Simulation summary

| compound | space group | system | method | remark | theoretical bandgap energy [eV] | experiment |
|---|---|---|---|---|---|---|
| Al4GaInP6 | P3m1, #156 | (0001) biaxial strain, ε = -2% | DFT-PBEsol | - | 0.75 | - |
| ordered InSe0.5S0.5 | Cm, #8 | +1% uniaxial strain parallel to [010] | rev-vdW-DF2 | doubtful: two programs disagree under rev-vdW-DF2 | 0.89 | - |
| SnPb2SSe2 | P-3m1, #164 | (10-10) biaxial strain, ε = -1% | optB86b-vdW | - | 0.00 | - |
| Pt5Mn | Cmmm, #65 | (010) biaxial strain, ε = -1% | r²SCAN+rVV10 | - | 0.00 | - |
| SrHOBr | P63mc | - | r²SCAN+D3(BJ) | - | 5.19 | - |
| HfWSn | I4/mmm | - | DFT-HSE06 | - | 0.00 | - |
| ordered ZnSn0.5Si0.5P2 | I-4, #82 | - | BLYP | - | 1.07 | - |
| TiMoSi3C5 | P3m1, #156 | - | BLYP+SOC | - | 0.00 | - |
| SnAuRuTi | I-4m2, #119 | - | DFT-HSE06 | - | 0.00 | - |
| Nb4Ta2C3 | P-3m1, #164 | - | DFT-HSE06 | - | 0.00 | - |
| ordered Cd0.25Mg0.75S | Pmm2, #25 | - | DFT-HSE06 | - | 3.64 | - |
| GaZnYMg | F-43m, #216 | in the MgYAuGa lattice | BEEF-vdW | - | 0.00 | - |
| AsS2 | C2/m | on the lattice of SbS2 | r²SCAN+D3(BJ) | - | 1.21 | - |
| AuTlI2 | C2/m, #12 | uniaxially strained by +1% along [001], zero transverse strain | WC | - | 1.71 | - |
| alpha-cristobalite AlPO4 | - | - | DFT-HSE06 | - | 7.49 | AlPO4 (phase not stated): optical gap = 8.1 eV |
| CuAl2-type FeGe2 | - | (110) in-plane biaxial strain of +2.4%, no out-of-plane cell relaxation | DFT-PBEsol | - | 0.00 | unstrained FeGe2 (I4/mcm): band gap = 0 eV (metallic, no gap) |